{"compound": "Ga2Al2GeO8", "space_group": "No. 12", "system": "(001)-oriented surface, 7.6 Å film", "method": "MS2", "ionization potential [eV]": 6.91}
{"compound": "B2 ScAg", "system": "(110)-oriented surface, 9.6 Å film", "method": "PBE", "remark": "doubtful: it includes the strain energy of another functional's geometry", "surface formation energy [J m⁻²]": 1.12}
{"compound": "orthorhombic CuSe2", "system": "(100)-oriented surface, 10.1 Å film", "method": "r2SCAN", "density of states within about 0.2 eV of the Fermi energy [states/eV per atom]": 0.608}
{"compound": "K3TaSb2O9", "space_group": "No. 65", "method": "PBE", "remark": "doubtful: it includes the strain energy of another functional's geometry", "E_f [eV atom⁻¹]": -1.72}
{"compound": "CoCu", "space_group": "No. 187", "system": "(11-20)-oriented surface, 12.3 Å film", "method": "RPBE", "remark": "doubtful: it includes the strain energy of another functional's geometry", "surface formation energy [J m⁻²]": 2.15}
{"compound": "SC16 GaAs", "system": "(001)-oriented surface, 7.1 Å film", "observed": "GaAs (cubic, F-43m): electron affinity = 4.07 eV", "method": "PBE", "electron affinity χ [eV]": 3.93}
{"compound": "rock-salt CdO", "system": "phosphorus at the oxygen position (P_O), 1 in 16", "method": "LDA", "density of states within about 0.4 eV of the Fermi energy [states/eV per atom]": 0.170}
{"compound": "Zr3SiO8", "space_group": "No. 65", "system": "bismuth at the zirconium position (Bi_Zr) (site 2 of 2), 1 in 6", "method": "PBEsol", "remark": "doubtful", "total spin magnetic moment of the cell [μB]": 0.333, "maximum spin magnetic moment on a single atom [μB]": 0.063}
{"compound": "Al2Cu", "space_group": "P-3m1", "system": "Zn substituting for Al, 1 in 18", "method": "r2SCAN", "density of states within about 0.4 eV of the Fermi energy [states/eV per atom]": 0.258}
{"compound": "MoO3-II", "space_group": "No. 11", "observed": "MoO3 (orthorhombic alpha-MoO3, Pnma): smallest direct gap = 3.2 eV (nanostructure, diffuse reflectance spectroscopy)", "method": "PBEsol", "calculated min. direct gap [eV]": 2.540}
{"compound": "Ba2AlAs", "space_group": "Amm2", "method": "SevenNet-l3i5 (machine-learned potential)", "G_Hill [GPa]": 14.54, "polycrystalline Young's modulus (Hill) [GPa]": 36.11, "Poisson's ratio (Voigt–Reuss–Hill average)": 0.242, "polycrystalline longitudinal sound velocity [km s⁻¹]": 3.083, "transverse acoustic velocity v_T in polycrystalline form [km s⁻¹]": 1.798, "Θ_D (elastic) [K]": 181.9}
{"compound": "LiTa2S4", "space_group": "No. 164", "system": "nanosheet, 1 layer", "method": "PBE+D3(BJ)", "density of states within about 0.2 eV of the Fermi energy [states/eV per atom]": 0.362}